DFT results

Co₅Al in P6̄2m, No. 189, under an applied pressure of 4 GPa by r2SCAN (remark: doubtful) => volume per atom 10.9 Å³/atom
WV₄C₅ in P3m1, No. 156 by r2SCAN => volumetric mass density 7.055 g/cc, ⟨d_NN⟩ 1.986 Å, unit-cell parameter a 3.460 Å, length of lattice vector c 10.16 Å, mean V-site bond distance (CN = 4) 2.007 Å
Al4NPAs2 in P-4m2 by MACE-MPA-0 (machine-learned potential) (remark: doubtful: it relaxed to a cell whose proportions differ from the given one's by over 8%) => polycrystalline shear modulus in the Voigt-Reuss-Hill approximation 32.47 GPa, VRH Young's modulus 87.43 GPa, C11 131.2 GPa, C12 64.22 GPa, C13 84.50 GPa, C33 128.3 GPa
C₄H₄O₂ in P2₁, No. 4, under an applied pressure of 1 GPa by rVV10 (remark: doubtful: two programs disagree under rVV10) => hole conductivity effective mass (directional harmonic mean) 3.013 mₑ
ordered PbSe₀.₅S₀.₅ in P4/mmm, No. 123, +4.5% shear deformation between [001] and [110] by CAM-B3LYP => calculated bandgap 3.00 eV [experimental value: unstrained PbSe0.5S0.5 (alloy, Fm-3m): band gap = 0.33 eV (300 K)]
Hf₆CoGa₂ in P6̄2m, No. 189 by r2SCAN => volume per atom 19.0 Å³/atom
MoReS₄, sheet, in-plane ε_xx = ε_yy = +4.5% by PBEsol => density of electronic states g(E) within roughly 0.2 eV on either side of the Fermi level 0.470 states/eV per atom, E(ε) − E(0) 29.03 meV atom⁻¹, mean in-plane 2D stress (positive = tensile) 3.207 N/m
Ag₂CdGeSe₃Te in Cm, No. 8, uniaxial strain ∥ [100]: +0.5% by HSE06 => calculated E_g^dir 0.742 eV, E(ε) − E(0) 0.092 meV atom⁻¹, uniaxial normal stress (compression negative) 0.231 GPa
C₆H₆S₆ in P2₁/c, No. 14, under an applied pressure of 4.5 GPa by HISS => calculated bandgap 3.73 eV
Sb₂Te₃ in I4₁md, No. 109 by PET-OMat-S (machine-learned potential) => formation energy 0.06 eV/atom [experimental value: Sb2Te3 (rhombohedral, R-3m): formation enthalpy = -56.5 kJ/mol (298 K)]
YHfNO2 in I212121 by r2SCAN => volume per atom 13.0 Å³/atom
Hf2V3Co in R-3m by MACE-MPA-0 (machine-learned potential) (remark: without LO-TO splitting) => ω_max(Γ) 183 1/cm
HgMg₄Se₂Te₃ in R3m, No. 160, uniaxial strain ∥ [112̄0]: -1.6% by r2SCAN => hole conductivity effective mass (directional harmonic mean) 0.292 mₑ, E(ε) − E(0) 1.089 meV atom⁻¹, uniaxial normal stress (compression negative) -0.701 GPa
Ca₂Mg₃Cu₂ in C2/m, No. 12 by PET-OMat-S (machine-learned potential) => K_0 38 GPa
BaAg₂SiS₃Se in P2₁, No. 4 by vdW-DF-C09 (remark: doubtful: it includes the strain energy of another functional's geometry) => ΔE vs. Cm order 0.062 meV atom⁻¹
Ru₅NiAl₆ in Cmmm, No. 65 by PET-OMat-S (machine-learned potential) => volume per atom 13.3 Å³/atom
Ti₂SnPtS₈ in P3m1, No. 156, -0.8% (0001) biaxial strain by r²SCAN+rVV10 => out-of-plane strain normal to (0001) 0.662 %
Rb₃RhH₆ in Fm3̄m, No. 225 by LDA => polycrystalline shear modulus in the Voigt-Reuss-Hill approximation 17.31 GPa, VRH Young's modulus 43.42 GPa, C11 61.18 GPa, C12 13.52 GPa, C44 13.95 GPa
C₁₈H₁₆O₂ in P2₁/c, No. 14 by rVV10 (remark: doubtful: the cell isn't fully relaxed) => formation energy -0.18 eV/atom
ordered Si₁.₅Ge₀.₅C in Cmc2₁, No. 36, +1% [100] uniaxial strain, lateral dimensions fixed by HSE06 => calculated E_g^dir 2.191 eV, hole conductivity effective mass (directional harmonic mean) 0.679 mₑ, E(ε) − E(0) 1.413 meV atom⁻¹, uniaxial normal stress (compression negative) 3.486 GPa
TiW₂CrN₄ in P6̄m2, No. 187 by r2SCAN => density of electronic states g(E) within roughly 0.4 eV on either side of the Fermi level 0.468 states/eV per atom, total energy minus that of the P3m1 configuration in which 9% of pairs are unlike -110.7 meV atom⁻¹
Ti₃NbC₂N₂ in R3̄m, No. 166 by r2SCAN => volumetric mass density 5.907 g/cc, ⟨d_NN⟩ 2.145 Å, unit-cell parameter a 3.061 Å, length of lattice vector c 29.99 Å, mean Nb-site bond distance (CN = 6) 2.214 Å
SnNi2AuIn2 in Cmmm by LDA (remark: doubtful: it includes the strain energy of another functional's geometry) => formation energy -0.20 eV/atom
YLu₂As₃ in I4/mmm, No. 139 by SevenNet-l3i5 (machine-learned potential) => formation energy -1.50 eV/atom